{"compound": "Rb2MnV2O7", "space_group": "P-421m, tetragonal", "method": "PBE+U", "unit-cell parameter a [Å]": 8.827, "c-axis length [Å]": 5.959}
{"compound": "Hg2BiBr", "space_group": "R-3m, rhombohedral", "method": "PBE", "unit-cell parameter a [Å]": 4.436, "c-axis length [Å]": 22.04, "mass per unit volume [g/cm3]": 9.155, "mean nearest-neighbour distance [Å]": 3.107, "minimum first-shell coordination distance d_min of Hg [Å]": 3.061, "maximum distance from Hg to its first-shell neighbors [Å]": 3.247}
{"compound": "Mo2IrCu", "space_group": "Pmm2, orthorhombic", "system": "at 8 GPa", "method": "PBEsol", "unit-cell parameter a [Å]": 2.681, "lattice parameter b [Å]": 4.322, "c-axis length [Å]": 4.714, "mass per unit volume [g/cm3]": 13.61, "mean nearest-neighbour distance [Å]": 2.655, "minimum first-shell coordination distance d_min of Ir [Å]": 2.644}
{"compound": "PtNi3Ge4", "space_group": "Pmc21", "system": "+1.5% uniaxial strain along [100]", "method": "LDA", "unit-cell parameter a [Å]": 7.008, "lattice parameter b [Å]": 5.772, "c-axis length [Å]": 5.387, "mass per unit volume [g/cm3]": 10.09, "mean nearest-neighbour distance [Å]": 2.340, "minimum first-shell coordination distance d_min of Ge [Å]": 2.313}
{"compound": "Ag3Cl2Br", "space_group": "I4/mmm, tetragonal", "method": "PBEsol", "unit-cell parameter a [Å]": 3.923, "c-axis length [Å]": 16.48, "mass per unit volume [g/cm3]": 6.212, "mean nearest-neighbour distance [Å]": 2.699}
{"compound": "orthorhombic weberite Na2CoFeF7", "method": "PBE+U", "unit-cell parameter a [Å]": 7.335, "lattice parameter b [Å]": 10.47, "c-axis length [Å]": 7.627}
{"compound": "Zr3O", "space_group": "R32, rhombohedral", "method": "LDA", "unit-cell parameter a [Å]": 5.545, "c-axis length [Å]": 30.66, "mass per unit volume [g/cm3]": 7.071, "mean nearest-neighbour distance [Å]": 2.228, "minimum first-shell coordination distance d_min of Zr [Å]": 2.227, "maximum distance from Zr to its first-shell neighbors [Å]": 2.235}
{"compound": "HgBiO2", "space_group": "P63/mmc, hexagonal", "method": "PBE+D3(BJ)", "unit-cell parameter a [Å]": 3.614, "c-axis length [Å]": 13.87, "mass per unit volume [g/cm3]": 9.350, "mean nearest-neighbour distance [Å]": 2.294, "min. NN distance for Bi [Å]": 2.413}
{"compound": "CaSrHf2O6", "space_group": "P4/mmm, tetragonal", "system": "at 3 GPa", "method": "PBE", "unit-cell parameter a [Å]": 4.096, "c-axis length [Å]": 8.191, "mass per unit volume [g/cm3]": 7.017, "mean nearest-neighbour distance [Å]": 2.212, "mean Ca-site bond distance (CN = 12) [Å]": 2.881}
{"compound": "Ga2NAs", "space_group": "P3m1, trigonal", "system": "-1.2% biaxial strain in the (0001) plane", "method": "r2SCAN", "unit-cell parameter a [Å]": 3.558, "c-axis length [Å]": 11.98, "mass per unit volume [g/cm3]": 5.778, "mean nearest-neighbour distance [Å]": 2.110, "minimum first-shell coordination distance d_min of As [Å]": 2.317, "maximum distance from As to its first-shell neighbors [Å]": 2.465}
{"compound": "ordered In1.5Ga0.5O3", "space_group": "R3, rhombohedral", "method": "PBE", "unit-cell parameter a [Å]": 5.448, "c-axis length [Å]": 14.43, "mass per unit volume [g/cm3]": 6.849, "mean nearest-neighbour distance [Å]": 2.074}
{"compound": "Sn2HfGeN4", "space_group": "Cm, monoclinic", "system": "+0.75% uniaxial strain along [100]", "method": "PBE", "unit-cell parameter a [Å]": 9.603, "lattice parameter b [Å]": 5.890, "c-axis length [Å]": 5.332, "mass per unit volume [g/cm3]": 7.119, "mean nearest-neighbour distance [Å]": 1.999, "minimum first-shell coordination distance d_min of Hf [Å]": 2.036}
{"compound": "Sr2BiNbO6", "space_group": "P4/mmm, tetragonal", "method": "PBE", "unit-cell parameter a [Å]": 4.277, "c-axis length [Å]": 8.508, "mass per unit volume [g/cm3]": 6.116, "mean nearest-neighbour distance [Å]": 2.244}
{"compound": "Sn6Bi3I2Cl", "space_group": "C2/m, monoclinic", "system": "at 0.5 GPa", "method": "PBE", "unit-cell parameter a [Å]": 7.965, "lattice parameter b [Å]": 13.79, "c-axis length [Å]": 7.944, "mass per unit volume [g/cm3]": 6.591, "mean nearest-neighbour distance [Å]": 3.189, "mean Bi-site bond distance (CN = 6) [Å]": 3.152}
{"compound": "B4N3P", "space_group": "P3m1, trigonal", "method": "PBEsol", "unit-cell parameter a [Å]": 2.689, "c-axis length [Å]": 9.118, "mass per unit volume [g/cm3]": 3.380, "mean nearest-neighbour distance [Å]": 1.607}
{"compound": "simple cubic elemental antimony", "system": "at 0.5 GPa", "method": "PBEsol", "unit-cell parameter a [Å]": 3.055, "mass per unit volume [g/cm3]": 7.091, "mean nearest-neighbour distance [Å]": 3.055, "minimum first-shell coordination distance d_min of Sb [Å]": 3.055, "maximum distance from Sb to its first-shell neighbors [Å]": 3.055, "change in cell volume [%]": -0.819, "experimental value": "Sb (A7, R-3m) at ambient pressure: density 6.62 g/cm³; Sb (Pm-3m) at ambient pressure: a = 3.16 Å (diffraction)"}